Simulation summary

RhS2 (space group Pa-3); PBEsol; N(E) within ~0.4 eV of E_F 0.702 states/eV per atom; Voigt–Reuss–Hill shear modulus 58.67 GPa; VRH-averaged elastic modulus E 155.6 GPa; c11 265.8 GPa; c12 90.74 GPa; c44 44.66 GPa
Ti2CN (space group P4/mmm); PBEsol; N(E) within ~0.4 eV of E_F 0.302 states/eV per atom; Voigt–Reuss–Hill shear modulus 211.9 GPa; VRH-averaged elastic modulus E 510.0 GPa; highest phonon frequency at q = 0 for the cell used in the calculation 618.1 cm⁻¹; formation energy referenced to the Fm-3m phases of TiC and TiN -37.53 meV atom⁻¹; Voigt-Reuss-Hill Poisson ratio ν_VRH 0.203; vs experiment: Ti2CN (alloy, Fm-3m): Young's modulus = 430 GPa (sound velocity), Poisson's ratio = 0.17 (sound velocity)
Pd2CaP2 (space group Fmmm); LDA; N(E) within ~0.4 eV of E_F 0.368 states/eV per atom
PtBiSe (space group P213); LDA; N(E) within ~0.4 eV of E_F 0.423 states/eV per atom
face-centered cubic Pb; LDA; N(E) within ~0.4 eV of E_F 0.503 states/eV per atom
CsCl-type RhMg; LDA; N(E) within ~0.4 eV of E_F 0.783 states/eV per atom; Voigt–Reuss–Hill shear modulus 67.42 GPa; VRH-averaged elastic modulus E 174.5 GPa; c11 203.3 GPa; c12 110.2 GPa; c44 86.40 GPa
TlH3 (space group Pm-3m); PBEsol; N(E) within ~0.4 eV of E_F 0.139 states/eV per atom
PbAg3 (space group Pm-3m); PW91 (remark: doubtful); N(E) within ~0.4 eV of E_F 0.292 states/eV per atom
W (space group Im-3m); r2SCAN; N(E) within ~0.4 eV of E_F 0.434 states/eV per atom
rock-salt TiN (space group Fm-3m); r2SCAN; N(E) within ~0.4 eV of E_F 0.400 states/eV per atom
TaTiAl6 (space group Cmmm); LDA; N(E) within ~0.4 eV of E_F 0.312 states/eV per atom; Voigt–Reuss–Hill shear modulus 106.7 GPa; VRH-averaged elastic modulus E 252.1 GPa; highest phonon frequency at q = 0 for the cell used in the calculation 391.3 cm⁻¹; Voigt-Reuss-Hill Poisson ratio ν_VRH 0.181; longitudinal wave speed c_L in a polycrystal 7.170 km s⁻¹
La2PSe (space group P4/mmm); rSCAN; N(E) within ~0.4 eV of E_F 0.358 states/eV per atom